Computed values

Mg2ZrPbO6 (R3), +1% biaxial strain in the (0001) plane by r²SCAN → volume 12 Å³/atom
Mg2Gd3Cd (Cmmm, orthorhombic) by PET-OMat-S (machine-learned potential) → lowest optical phonon at the zone centre (negative if imaginary) 33.66 cm⁻¹
MnPtSeS3 (Cm, monoclinic) by HSE → computed band gap 0.0 eV
ZrPtS3Se (Pm, monoclinic) by HSE → onset of strong absorption (10 per μm) 2.064 eV, reflectance at 589 nm 36.93 %, refractive index at 589 nm 4.027, extinction coefficient at 589 nm 0.517, refractive index at 193 nm 2.133, extinction coefficient at 193 nm 2.232
RbKAs6 (I422, tetragonal) by GGA-PBEsol (remark: without LO-TO splitting) → highest zone-center phonon frequency 336 cm-1
Ti2V2CN3 (Cmmm, orthorhombic) by PBEsol+DMFT → largest lasting moment of a d shell in the paramagnet 0.396 μB, largest instantaneous moment of a d shell 1.800 μB, mass enhancement of the quasiparticles 1.460
Ag2HgGeS2Te2 (Fmm2, orthorhombic) by r²SCAN → density of states within about 0.4 eV of the Fermi level 0.100 states/eV per atom
C8H6N2O2Te4 (P-1), +1% biaxial strain in the (010) plane by r²SCAN+D3(BJ) → longest distance from H to its first shell of neighbours 1.091 Å
Hf3CrAl2C2 (P3m1, trigonal) by GGA-PBEsol (remark: doubtful: the average over energy may be far from the value at the Fermi level itself, and can even change the other way) → density of states within about 0.2 eV of the Fermi level 0.452 states/eV per atom
GeC2As4 (Pn-3m) by HSE12s → computed band gap 0.0 eV
Hf6NO (P-3, trigonal) by r²SCAN → density 13.25 g/cm³, mean distance to the nearest neighbour 2.231 Å, lattice constant a 5.564 Å, lattice constant c 15.44 Å
TbFe4Au (F-43m, cubic) by PET-OMat-S (machine-learned potential) (remark: without LO-TO splitting) → highest zone-center phonon frequency 258 cm-1
Fe5Al6 (Immm, orthorhombic), -0.5% equibiaxial strain in (010) by GGA-PBEsol → lattice constant a 3.971 Å, lattice constant b 5.930 Å, lattice constant c 11.77 Å, density 5.286 g/cm³, mean distance to the nearest neighbour 2.432 Å, shortest distance from Al to its first shell of neighbours 2.416 Å
Ni3AuZn (C2/c, monoclinic) by PET-OMat-S (machine-learned potential) (remark: without LO-TO splitting) → highest zone-center phonon frequency 247 cm-1
Ni3Pt4Cu (P4/mmm) by MACE-MPA-0 (machine-learned potential) → volume 14 Å³/atom
CoNiAg6 (Cmmm, orthorhombic) by EAM (force field) → volume 16 Å³/atom
SrZn2Sb2 (P-3m1, trigonal), under uniaxial strain of +1.2% in the [1-100] direction by r²SCAN → density of states within about 0.2 eV of the Fermi level 0.027 states/eV per atom, energy relative to the unstrained cell 0.740 meV/atom, uniaxial stress, positive in tension 1.009 GPa
RuTiTaO6 (P42nm, tetragonal), -0.5% equibiaxial strain in (001) by r²SCAN → largest spin moment on one atom 0.823 μB, energy relative to the unstrained cell 0.684 meV/atom, mean in-plane stress, positive in tension -1.717 GPa
Cr3NiP4 (P-1, triclinic) by r²SCAN (remark: not the ground state; doubtful: it includes the strain energy of another functional's geometry) → energy relative to the Pm order 15.70 meV/atom
TiSOCl6 (P-1, triclinic), at 1 GPa by r²SCAN+D3(BJ) → volume 23 Å³/atom
Ba5Sb2OTe (P4/mmm, tetragonal) by GGA-PBEsol → elastic Debye temperature 191.1 K
Sc5Pt4Ga (P4/mmm) by HSE12s → computed band gap 0.0 eV
CrNbO3 (R-3c, rhombohedral) by GGA-PBEsol → formation energy -2.0 eV/atom
hcp Al (P63/mmc) by HSE → volume 16 Å³/atom; vs experiment: Al (Fm-3m): volume 16.60 Å³/atom (diffraction)
ZnTe, shear strain of +3.38% between the [110] and [001] directions by GLLB-SC → hole mass (harmonic mean over directions) 0.229 m_e; vs experiment: unstrained ZnTe (zinc blende, F-43m): hole mass 0.6 m_e (single value)
inverse Heusler Mn2CoGe (F-43m), +3.6% uniaxial strain along [110], other dimensions held by GGA-PBEsol (remark: doubtful) → mean distance to the nearest neighbour 2.438 Å, shortest distance from Mn to its first shell of neighbours 2.436 Å, longest distance from Mn to its first shell of neighbours 2.514 Å
Ru2RhNi2Ga5 (R-3m, rhombohedral), under uniaxial strain of +1% in the [0001] direction by PET-OMat-S (machine-learned potential) → volume 13 Å³/atom
Li2HfF6 (P312, trigonal) by HSE → computed smallest direct gap 9.617 eV
NaBrF2 (R-3m), -3.6% biaxial strain in the (0001) plane, other dimensions held by rSCAN → energy relative to the unstrained cell 11.15 meV/atom, mean in-plane stress, positive in tension -2.656 GPa
Sc3Au2In (P4/mmm) by r²SCAN → density of states within about 0.2 eV of the Fermi level 0.658 states/eV per atom, shear modulus (Hill average) 36.96 GPa, Young's modulus (Hill average) 98.26 GPa, elastic constant C11 132.0 GPa, elastic constant C12 76.51 GPa, elastic constant C13 84.10 GPa
RuO4 (C2/c, monoclinic), (001) biaxial strain, ε_∥ = +2%, ε_⊥ = 0 by HSE06+D3 → computed band gap 3.9 eV
CsBaH3 (Pm-3m) by r²SCAN → hole mass (harmonic mean over directions) 0.772 m_e